DFT results

formula; space group; functional; result; experiment
wurtzite cadmium(II) selenide; -; DFT (r2SCAN); clamped-ion dielectric permittivity ε(∞) 6.36; electronic permittivity 5.8 (optical dielectric constant)
monoclinic LaTaO4; P21/c; DFT (r2SCAN); "clamped-ion dielectric permittivity ε(∞) 4.73; lowest zone-centre optical mode frequency 29 cm⁻¹; highest Γ-point phonon frequency including LO–TO splitting 866 cm⁻¹; average polar-mode frequency ⟨ω⟩ 83 cm⁻¹"; electronic permittivity 4.63 (monoclinic P21/c, ceramic, 300 K, infrared reflectivity fit)
layered perovskite neodymium dititanate; -; DFT (r2SCAN); "clamped-ion dielectric permittivity ε(∞) 5.08; lowest zone-centre optical mode frequency 60 cm⁻¹; highest Γ-point phonon frequency including LO–TO splitting 845 cm⁻¹; average polar-mode frequency ⟨ω⟩ 141 cm⁻¹"; -
hexagonal K4Po3; P6_3/mmc; DFT (r2SCAN); clamped-ion dielectric permittivity ε(∞) 4.76; -